DFT results

When ScAgSe2 (space group P212121) is calculated with HSE12s, the calculated bandgap is 1.84 eV. When the (110) face of Ti5Se4 (space group I4/m) (film 13.6 angstroms in thickness) is calculated with r²SCAN, the work function is 3.58 eV. When W substituting for Cr in V3Cr2 (space group I4/mmm) (1 in 10) is calculated with LDA (remark: doubtful: it includes the strain energy of another functional's geometry), the energy of substitution is 0.30 eV. We ran PBEsol on indium at the platinum position (InPt) in tetragonal diplatinum silicide (1 in every 16 substituted) and found that its energy of substitution is 2.55 eV. When the (111) face of Co3Ni (space group Pm-3m) (film 10.0 angstroms in thickness) is calculated with r²SCAN (remark: doubtful), the DOS spin polarization near EF is -74.42 %. When the (010) face of Ru2CoNiGe4 (space group Cm) (film 3.7 angstroms in thickness) is calculated with PET-OMat-S (machine-learned potential), the E_surf is 1.34 J m-2. When Sc6Cu5Zn (space group Cmmm) is calculated with SOGGA, the DOS near EF (about ±0.4 eV) is 0.863 states/eV per atom. When the (001) face of NbNi2 (space group I4/mmm) (film 11.7 angstroms in thickness) is calculated with PBEsol (remark: doubtful: the average over energy may be far from the value at the Fermi level itself, and can even change the other way), the DOS near EF (about ±0.2 eV) is 0.800 states/eV per atom. We ran rev-vdW-DF2 on ZrNbCGe (space group P-3m1) and found that its calculated bandgap is 0.00 eV. When Sc3Cu2Zn3 (space group P-62m) is calculated with vdW-DF-C09, the DOS near EF (about ±0.4 eV) is 0.809 states/eV per atom. When a neutral vacancy on the phosphorus sublattice (VP) (site 3 of 3) in In7NP6 (space group Imm2) (calculated in a cell of 28 atoms) is calculated with HSE06, the calculated maximum bandgap in the neighbourhood of the Fermi energy is 0.258 eV and the calculated E_gap (HOMO-LUMO) is 0.000 eV. We ran MACE-MPA-0 (machine-learned potential) on the (11-20) face of ZrTi2VN4 (space group R-3m) (film 6.0 angstroms in thickness) and found that its E_surf is 2.09 J m-2. We ran r2SCAN+rVV10 on a 2D slab of chromium thiophosphate (space group C2/m) (number of layers: 1) and found that its calculated bandgap is 1.43 eV. When bulk CrPS4 (C2/m) is measured, the optical gap is 1.4 eV (optical absorption edge). We ran LDA on Ca6NiAs2 (space group P-62m) (remark: doubtful: it includes the strain energy of another functional's geometry) and found that its formation energy per atom is -0.65 eV atom⁻¹. We ran r²SCAN on a neutral vacancy on the tantalum sublattice (VTa) (next to 2 Mo, 2 Ta and 4 W) in Ta5W5Mo2 (space group C2/m) (36-atom supercell, referenced to the pure elements) and found that its formation enthalpy is 4.13 eV. When hafnium at the titanium position (HfTi) (site 1 of 2) in SrTi4O8 (space group R-3m) (1 in every 8 substituted) is calculated with r²SCAN, the DOS near EF (about ±0.4 eV) is 0.604 states/eV per atom. When Ca3Ni7Ge2 (space group R-3m) is calculated with MACE-MPA-0 (machine-learned potential), the elastic constant C44 is 43.13 GPa, the frequency of the highest optical mode at Γ in the computed cell is 242.9 cm-1, the Poisson's ratio (Hill) is 0.280, the polycrystalline longitudinal sound velocity is 4.851 km s⁻¹, the vt (polycrystal) is 2.683 km s⁻¹ and the elastic-constant Debye temperature TD is 357.2 K. We ran HSE06 on arsenic at the sulfur position (AsS) (site 2 of 7) in Pb4Sn3S7 (space group Cm) (1 in every 21 substituted) and found that its calculated maximum bandgap in the neighbourhood of the Fermi energy is 0.261 eV and its calculated E_gap (HOMO-LUMO) is 0.000 eV. When silicon at the aluminum position (SiAl) in SrPt3Al2 (space group P6/mmm) (8.33% Si substitution) is calculated with r²SCAN, the DOS near EF (about ±0.4 eV) is 0.280 states/eV per atom. We ran vdW-DF2 on scandium at the barium position (ScBa) (6-fold site) in palmierite-type Ba3P2O8 (16.7% Sc substitution) (remark: doubtful: the cells may differ in a second way, such as a distortion that only some of them made, so their differences needn't come from the stated change) and found that its maximum spin magnetic moment on a single atom is 0.747 μ_B. We ran PBEsol on Ir2CoZn (space group P4mm) and found that its lowest q = 0 optical phonon frequency ν_opt (minus sign if imaginary) is 127.5 cm-1. When La2Pd2Te (space group P4/mbm) is calculated with r²SCAN, the DOS near EF (about ±0.2 eV) is 0.316 states/eV per atom. We ran r²SCAN on Al substituting for Co in Fe2CoNi9 (space group P4/mmm) (1 in 4) and found that its DOS near EF (about ±0.4 eV) is 0.722 states/eV per atom, its DOS spin polarization near EF is -60.74 %, its total magnetization of the cell is 55.34 μ_B and its maximum spin magnetic moment on a single atom is 3.192 μ_B. When Ca substituting for Pd in delta-Pd2Al3 (space group P-3m1) (1 in 18) is calculated with HSE06, the DOS near EF (about ±0.4 eV) is 0.206 states/eV per atom. When SrLa2Cu4Ag2 (space group Amm2) is calculated with r²SCAN, the DOS near EF (about ±0.4 eV) is 0.596 states/eV per atom and the E_mix (ref. SrLa2Cu6 and SrLa2Ag6, both P6/mmm) is 14.28 meV/atom. We ran MACE-MPA-0 (machine-learned potential) on K6AsBi (space group P-6m2) and found that its formation energy per atom is -0.34 eV atom⁻¹. We ran PBEsol on SrMo3W3S8 (space group P1) and found that its V/N is 18.4 Å³ per atom. We ran HSE06 on copper at the magnesium position (CuMg) in antiperovskite MgCo3C (12.5% Cu substitution) (remark: doubtful: the cell isn't fully relaxed) and found that its DOS near EF (about ±0.4 eV) is 0.348 states/eV per atom, its DOS spin polarization near EF is -48.00 %, its total magnetization of the cell is 42.59 μ_B and its maximum spin magnetic moment on a single atom is 1.880 μ_B. When antimony at the selenium position (SbSe) (next to 1 Cu and 2 In) in CuIn4AlSe8 (space group P-42m) (1 in every 16 substituted) is calculated with PBEsol (remark: doubtful), the total magnetization of the cell is 0.333 μ_B and the maximum spin magnetic moment on a single atom is 0.075 μ_B. When a 2D slab of Sn2Pt2SSe7 (space group Cm) (number of layers: 1) is calculated with rVV10, the hole eff. mass (directional harmonic avg.) is 0.458 m0. When the (010) surface of Ta3Mo (space group Immm) (4.6 Å film) is calculated with PBEsol, the E_surf is 2.76 J m-2. We ran PBEsol on the (11-20) face of Ga3AlAs3Sb (space group R3m) (film 4.1 angstroms in thickness) and found that its electron affinity χ is 3.75 eV.